DFT results

| Crystal | Space group | Case | measured | Theory | Remark | Result |
|---|---|---|---|---|---|---|
| Ga₃AlP₃N | Pmm2, orthorhombic | - | - | mBEEF | doubtful: it includes the strain energy of another functional's geometry | enthalpy of formation -0.51 eV per atom |
| Mn3Ga2Al | Cmmm | - | - | PBEsol | - | near-Fermi-level density of states (DOS, window half-width ≈ 0.2 eV) 0.496 states/eV per atom; spin polarization near EF -33.47 %; highest spin magnetic moment among all atomic sites 2.435 μB |
| rock-salt magnesium selenide | - | [111] axis strained by -3%, remaining dimensions unchanged | - | LDA | - | frequency of the lowest Γ-point optical mode (negative values denote imaginary frequencies) 215.7 cm⁻¹ |
| HgSn4S5 | R-3m | - | - | HSE06 | - | cell volume per atom 23.8 Å3/atom |
| Ga₃BNAs₃ | Pmm2, orthorhombic | - | - | r2SCAN | - | cell volume per atom 17.2 Å3/atom |
| Cu₂ZnI₄ (copper zinc iodide) | P4̄2m, tetragonal | - | - | r2SCAN | - | mean clamped-ion dielectric constant 5.073; static refractive index n(0) averaged over directions 2.252 |
| intermetallic LaZnGa₂ | R3̄m, rhombohedral | in the unit cell of LaAuGa₂ | - | HSE03 | - | near-Fermi-level density of states (DOS, window half-width ≈ 0.2 eV) 0.336 states/eV per atom; Fermi velocity averaged over the Fermi surface 6.248 10⁵ m/s |
| Bi₃SbSe₂Te₄ | R3m, rhombohedral | - | - | rVV10 | doubtful: the gap is so narrow that the bands may be inverted | electron band mass 0.10 m₀ |
| Cu₂SnSiO₆ | Pmm2, orthorhombic | [100]–[010] shear strain: +0.75% | - | r2SCAN | not the ground state; doubtful: it relaxed to a cell whose proportions differ from the given one's by over 8%; without LO-TO splitting | highest optical phonon frequency at Γ 960 cm⁻¹ |
| intermetallic LaZn₂Al₂ | P4/mmm, tetragonal | - | - | HSE06 | - | stiffness matrix element C33 136.5 GPa; stiffness matrix element C44 78.43 GPa; isotropic Poisson ratio (VRH) 0.179; longitudinal sound velocity vl (polycrystalline) 5.460 km/s; S-wave velocity of the polycrystalline material 3.413 km/s; Debye temperature derived from elastic moduli 411.8 K |
| LiZrNO | Pmmn | on the lattice of LiTiNO | - | PBEsol | - | mean NN distance 2.019 Å; mean distance between the zirconium site and the 6 closest atoms 2.085 Å |
| Y₄Te₃Se₅ | Fmm2, orthorhombic | - | - | HSE06 | - | cell volume per atom 25.1 Å3/atom |
| HfNbTi2N4 | Cmmm | - | - | PET-OMAD-S (machine-learned potential) | - | compression modulus 275 GPa |
| intermetallic MgAgZn₂ | Cmmm, orthorhombic | - | - | MACE-MPA-0 (machine-learned potential) | - | compression modulus 56 GPa |
| intermetallic VAu₂ | I4/mmm, tetragonal | - | VAu2 (Cmcm): volume = 15.93 Å³/atom (diffraction) | SCAN+rVV10 | not the ground state | cell volume per atom 16.1 Å3/atom |
| PbSiGe₂ | C2/m, monoclinic | [010] axis strained uniaxially by +3% | - | r2SCAN | without LO-TO splitting | highest optical phonon frequency at Γ 370 cm⁻¹ |
| intermetallic TiRhGa | P6₃/mmc, hexagonal | - | - | r²SCAN+D3(BJ) | - | enthalpy of formation -0.81 eV per atom |
| Be₂CuInS₄ (beryllium copper indium sulfide) | I4̄2m, tetragonal | - | - | MVS | - | electron band mass 0.34 m₀ |
| intermetallic Ta₃Pd | Pm3̄n, cubic | - | - | vdW-DF-C09 | - | frequency of the lowest Γ-point optical mode (negative values denote imaginary frequencies) 86.91 cm⁻¹ |
| RbRhTe₂ (rubidium rhodium telluride) | R3̄m, rhombohedral | - | - | LDA | doubtful: it includes the strain energy of another functional's geometry | enthalpy of formation -0.58 eV per atom |
| Tl₂SnPbSe₃ (thallium tin lead selenide) | Cm, monoclinic | in the unit cell of Tl₂SnPbS₃ | - | PBEsol | - | calculated Eg 0.00 eV |
| Ba2NaIn | Immm | - | - | PBEsol | - | cell volume per atom 39.4 Å3/atom |
| Ga₃AlPAs₃ | Pmm2, orthorhombic | +1.5% biaxial strain parallel to (001) | - | r2SCAN | - | cell volume per atom 22.5 Å3/atom |
| MgW4AlC2 | P-6m2 | - | - | MACE-MPA-0 (machine-learned potential) | - | frequency of the lowest Γ-point optical mode (negative values denote imaginary frequencies) 45.38 cm⁻¹ |
| Mo₂SSe₂Te | P3m1, trigonal | - | - | rMS-RPBEl | - | near-Fermi-level density of states (DOS, window half-width ≈ 0.2 eV) 0.398 states/eV per atom |
| Ba₂CuN₂ (barium copper nitride) | I4/mmm, tetragonal | in the unit cell of Ca₂CuN₂ | - | rSCAN | - | near-Fermi-level density of states (DOS, window half-width ≈ 0.2 eV) 0.316 states/eV per atom |
| Y₂AlInO₆ (yttrium aluminum indium oxide) | P2₁/c, monoclinic | - | - | r2SCAN | - | enthalpy of formation -3.21 eV per atom |
| intermetallic Fe₃PtCo₂ | Cmmm, orthorhombic | - | - | PBEsol | without LO-TO splitting | highest optical phonon frequency at Γ 284 cm⁻¹ |
| ZrNiSi (zirconium nickel silicide) | Pnma, orthorhombic | - | - | PBEsol | - | enthalpy of formation -0.98 eV per atom |
| Bi₄Se₃O₄ | Amm2, orthorhombic | -2.4% biaxial strain parallel to (010) | - | HSE06 | - | calculated Eg 1.23 eV |
| Ag5Al | P4/mmm | +1.5% uniaxial strain along [100], other dimensions held | - | r2SCAN | - | frequency of the lowest Γ-point optical mode (negative values denote imaginary frequencies) 53.69 cm⁻¹ |
| K2HfCl4Br2 | I4/m | on the lattice of Rb2HfCl4Br2 | - | HSE06 | - | calculated Eg 5.04 eV |